DSH predicts that a neutral Pb-site vacancy in PbCd3S4 (#6) (supercell of 32 atoms) has a theoretical largest energy gap near the Fermi level of 2.304 eV and a theoretical energy of the lowest unoccupied state relative to the highest occupied state of 2.304 eV.
PBEsol gives a (10-10)-oriented surface of Sc2Fe3Si (#194) (film 4.2 angstroms in thickness) a WF of 3.36 eV.
PBEsol predicts that CsK3V4N8 (#115) has an electron effective mass of 0.20 m₀.
r2SCAN gives a (001) film of Ba2Sr2Zn (about 13 Å thick (on the ordered crystal's own axes), with Eu for the outermost Sr) a magnetic moment per atom of 3.12 μB per atom.
r2SCAN+SOC gives a (110)-oriented surface of Ir2ZnAl (#225) (film 12.7 angstroms in thickness) a surface energy of 2.30 J/m^2.
AM05+U gives a W atom occupying a vanadium lattice site in Mg3V2O8 (#64) (substitution level 1/4) a total spin magnetic moment of the cell of 1 Bohr magnetons and a maximum local spin moment of 0.966 Bohr magnetons.
HISS predicts that M'-YTaO4 (#13) has a theoretical largest energy gap near the Fermi level of 6.635 eV and a theoretical energy of the lowest unoccupied state relative to the highest occupied state of 6.635 eV. Experimentally, it has an optical gap of 5.1 eV (at an unstated temperature, from absorption and luminescence, on a powder).
rev-vdW-DF2 gives a vanadium atom occupying a Ge lattice site in A15 Nb3Ge (substitution level 1/8) a N(E) within ~0.4 eV of EF of 1.008 states/eV per atom.
r2SCAN+D3(BJ)-ATM predicts that a neutral Ti-site vacancy in TiMo5PtAl (#25) (supercell of 32 atoms) has a N(E) within ~0.4 eV of EF of 0.856 states/eV per atom.
HSE06 predicts that an Ag atom occupying a Cu lattice site in Ca4Cu (#9) (substitution level 1/6) has a ΔE_sub of -0.52 eV.
r2SCAN predicts that a slab model of the (110) surface of Yb2Si2O7 (ca. 11 Å thick, outermost oxygen exchanged for sulfur) (remark: 4f levels left out) has a theoretical E_gap of 4.33 eV.
r2SCAN+D3(BJ) gives a Sb atom occupying a S lattice site (site 2 of 4) in RbVP2S7 (#5) (substitution level 1/28) a total spin magnetic moment of the cell of 7 Bohr magnetons and a maximum local spin moment of 1.812 Bohr magnetons.
r2SCAN+rVV10 gives a neutral Na-site vacancy (site 3 of 4) in Na4TiO4 (#2) (supercell of 36 atoms) a total spin magnetic moment of the cell of 1 Bohr magnetons and a maximum local spin moment of 0.183 Bohr magnetons.
MS0 predicts that Ag2GeTe3 (#44) (remark: doubtful: it includes the strain energy of another functional's geometry) has a formation energy from the elements of -0.08 eV atom⁻¹.
HSEsol+SOC predicts that a (100)-oriented surface of orthorhombic perovskite NaOsO3 (film 8.0 angstroms in thickness) has a N(E) within ~0.4 eV of EF of 0.276 states/eV per atom.
PBEsol predicts that a (100)-oriented surface of YScCu (#129) (film 11.1 angstroms in thickness) has a N(E) within ~0.2 eV of EF of 1.352 states/eV per atom.
PBEsol predicts that a Mn atom occupying a Co lattice site in LaCoIn5 (#123) (substitution level 1/4) has a ΔE_sub of 0.62 eV.
HISS predicts that a (001)-oriented surface of scheelite ScVO4 (film 10.5 angstroms in thickness) has a valence band maximum below the vacuum level of 9.63 eV.
HSE06 predicts that a (110)-oriented surface of Ru2Co3 (#71) (film 8.4 angstroms in thickness) (remark: doubtful: the cells may be in different spin or electronic states, so their differences needn't come from the stated change) has a magnetic moment per atom of 1.23 μB per atom.
r2SCAN gives a (010)-oriented surface of Cu2ZnSiO4 (#12) (film 5.6 angstroms in thickness) a valence band maximum below the vacuum level of 5.19 eV.
MACE-MPA-0 (machine-learned potential) predicts that In4Ga3Te6Se (#2) has a softest optical mode frequency at q = 0 (negative if unstable) of 37.65 1/cm.
r2SCAN gives an Ag atom occupying a Zn lattice site in AuCu4Zn4 (#139) (substitution level 1/12) (remark: doubtful) a ΔE_sub of 0.42 eV.
r2SCAN gives NiPdTi2 (#6) a theoretical E_gap of 0.00 eV.
r2SCAN predicts that a Zn atom occupying an Al lattice site (next to 6 Al, 5 Pt and 2 Rh) in RhPt3Al4 (#146) (substitution level 1/16) has a lattice parameter a of 6.871 Å, a c-axis length of 8.412 Å, an average of the 13 shortest interatomic distances from the doping site of 2.800 Å and a volume change per atom of 0.037 %.